vdW-DF-C09 gives Ca1 Hf1 Ir2 Nb1 (I-4m2) a ΔEf of -0.56 eV atom⁻¹.
DFT (PBEsol) gives Ag1 Cu1 Ge2 N2 O2 (Pm) a volume of 13.9 Å3/atom.
DFT (PBEsol) predicts that B1 N3 Zr4 (Pm-3m) has a ΔEf of -1.64 eV atom⁻¹.
HSE06 hybrid DFT gives As1 Ga2 In1 P2 (I-4m2) (+1.2% biaxial strain in the (001) plane) a calculated Eg (direct) of 1.516 eV.
PET-MAD-S 1.6 (machine-learned potential) gives Al6 C6 Ca1 Mg2 (P-31m) a B0 of 131 GPa.
r2SCAN meta-GGA predicts that Bi1 Br6 Li2 Tl1 (R-3) has a ΔEf of -1.34 eV atom⁻¹.
optB88-vdW predicts that In1 La2 Zn1 (Pmm2) has an electronic DOS in a window of about ±0.2 eV centered on the Fermi energy of 0.938 states/eV per atom and a mean Fermi velocity ⟨vF⟩ of 2.494 10⁵ m/s.
DFT (PBEsol) predicts that Ba1 Cu2 P2 Zn1 (P-3m1) has a softest optical mode frequency at q = 0 (negative if unstable) of 58.34 cm⁻¹.
PET-OMAD-S (machine-learned potential) predicts that Cd1 Mg6 O7 (Immm) has a shear modulus (VRH average) of 102.3 GPa, an E_VRH of 249.3 GPa, a Poisson's ratio (Hill) of 0.219, a longitudinal sound velocity vl (polycrystalline) of 8.037 km/s, a S-wave velocity of the polycrystalline material of 4.821 km/s and an elastic Debye temperature θD of 737.5 K.
r2SCAN meta-GGA gives MgZn5S2Te4 (P3m1) (at 6 GPa) a calculated bandgap of 0.81 eV.
r²SCAN+rVV10 predicts that Ca1 Ni2 Si1 (Pmmn) has a volume of 16.6 Å3/atom. Measurements on Ca1 Ni2 Si1 (P63/mmc) find a volume of 17.16 Å³/atom (diffraction).
vdW-DF2 gives Ge1 S4 Se2 V2 (P-3m1) a volume of 21.8 Å3/atom.